{"compound": "tetragonal Pb2CaSrO6", "space_group": "I-42m", "method": "SevenNet-l3i5 (machine-learned potential)", "mean atomic volume [Å^3/atom]": 15.0}
{"compound": "monoclinic W3Ge2Si4", "space_group": "C2/m", "method": "PBE", "mean atomic volume [Å^3/atom]": 14.3}
{"compound": "monoclinic Nb5Ti2", "space_group": "C2/m", "method": "PET-OMAD-S (machine-learned potential)", "mean atomic volume [Å^3/atom]": 17.2}
{"compound": "orthorhombic GaIn2PAs2", "space_group": "Imm2", "method": "MACE-MPA-0 (machine-learned potential)", "mean atomic volume [Å^3/atom]": 26.5}
{"compound": "rhombohedral lanthanum aluminium oxide", "space_group": "R-3c", "lab value": "volume = 11.05 Å³/atom (diffraction)", "method": "PBEsol", "mean atomic volume [Å^3/atom]": 10.8}
{"compound": "NiCu3", "space_group": "Pmmm", "method": "PBEsol", "mean atomic volume [Å^3/atom]": 11.1}
{"compound": "CoNiTi2O6", "space_group": "R3", "method": "PET-OMat-S (machine-learned potential)", "remark": "not the ground state", "mean atomic volume [Å^3/atom]": 10.5}
{"compound": "orthorhombic PtRb2S2", "space_group": "Immm", "lab value": "volume = 26.33 Å³/atom (diffraction)", "method": "PBE", "mean atomic volume [Å^3/atom]": 27.3}
{"compound": "tetragonal PbAu2", "space_group": "I4_1/amd", "lab value": "PbAu2 (Fd-3m): volume = 20.75 Å³/atom (diffraction)", "method": "SevenNet-l3i5 (machine-learned potential)", "remark": "doubtful", "mean atomic volume [Å^3/atom]": 22.4}
{"compound": "tetragonal TiGeSb", "space_group": "P4/nmm", "lab value": "volume = 18.76 Å³/atom (295 K, diffraction)", "method": "SevenNet-0 (machine-learned potential)", "mean atomic volume [Å^3/atom]": 19.1}
{"compound": "trigonal CaSbAsO6", "space_group": "P312", "method": "r²SCAN+D3(BJ)", "mean atomic volume [Å^3/atom]": 12.3}
{"compound": "tetragonal Cu2As", "space_group": "P4/nmm", "lab value": "volume = 14.21 Å³/atom (diffraction)", "method": "MACE-MPA-0 (machine-learned potential)", "mean atomic volume [Å^3/atom]": 14.5}